DFT results

With PBEsol, we obtain for Co2Pt3Pd2 [C2/m] (AFM, alternating (010) planes) a D_calc of 15.74 g cm⁻³ and a mean nearest-neighbour distance of 2.631 angstrom. Calculations on NpCo2 [Fd-3m] with PBEsol yield a D_calc of 15.45 g cm⁻³, a mean nearest-neighbour distance of 2.517 angstrom, a unit-cell parameter a of 6.732 angstrom and an average of the 6 shortest interatomic distances from the Co site of 2.380 angstrom. In experiments on NpCo2 (Fd-3m), a = 7.043 Å (powder diffraction). Calculations on BaCoS2O8 [R-3] with r2SCAN yield a D_calc of 4.272 g cm⁻³, a mean nearest-neighbour distance of 1.645 angstrom, a unit-cell parameter a of 4.888 angstrom, a c-axis length of 21.89 angstrom and an average of the 6 shortest interatomic distances from the Co site of 2.090 angstrom. With HSE06, we obtain for Hg2Zn3SSe4 [R3m] a D_calc of 6.302 g cm⁻³, a mean nearest-neighbour distance of 2.471 angstrom, a unit-cell parameter a of 4.124 angstrom, a c-axis length of 50.72 angstrom and an average of the 4 shortest interatomic distances from the Hg site of 2.605 angstrom.